Computed values

We ran DFT-HSE06 on trigonal calcium bismuth selenide (Ca2Bi2Se5) in P-3m1 (on the lattice of Pb2Bi2Se5) and found that its calculated band gap is 1.5 eV.

When cubic Mg-Cu compound MgCu2 in Fd-3m (at 20 GPa) is calculated with DFT-PBE, the calculated band gap is 0.0 eV. Measurements on MgCu2 (Fd-3m) at ambient pressure find a band gap of 0 eV (a metal, no gap).

When CaZnO2 in P3m1 (at 0.5 GPa) is calculated with GLLB-SC, the calculated band gap is 3.7 eV.

We ran DFT-PBEsol on ScInAl2As4 in P3m1 (+1.5% biaxial strain in the (0001) plane) and found that its calculated band gap is 0.7 eV.

When monoclinic ordered Sn0.5Ge0.5S0.25Se0.75 in Pm is calculated with B3LYP, the calculated band gap is 1.8 eV.

We ran DFT-r2SCAN on monoclinic tantalum molybdenum chromium nitride (Ta3Mo2CrN6) in C2/m (-2.25% biaxial strain in the (001) plane, other dimensions held) and found that its calculated band gap is 0.0 eV.

When trigonal GeBi4Te7 in P-3m1 (+2.25% shear strain between [11-20] and [1-100]) is calculated with rev-vdW-DF2, the calculated band gap is 0.4 eV. When unstrained GeBi4Te7 (P-3m1) is measured, the band gap is 0.21 eV (powder, temperature dependence of resistivity in the intrinsic region).

When Sr2TiSnO6 in I4/m is calculated with DFT (LDA), the calculated band gap is 3.0 eV.

We ran HSE06@PBE on InGa2Al3As6 in Cm (-1.5% biaxial strain in the (001) plane, other dimensions held) and found that its calculated band gap is 1.5 eV.

We ran DFT-r2SCAN on monoclinic titanium tantalum niobium carbide (Ti3TaNb2C6) in P2/m (+3% shear strain between [100] and [001]) and found that its calculated band gap is 0.0 eV.

We ran DFT-HSE06 on trigonal Ge2SbGaS5 in P3m1 and found that its calculated band gap is 0.6 eV.

When tetragonal LuNaSSe in I41md (+1% uniaxial strain along [110]) is calculated with PBE0+D3(BJ)-ATM, the calculated band gap is 3.6 eV.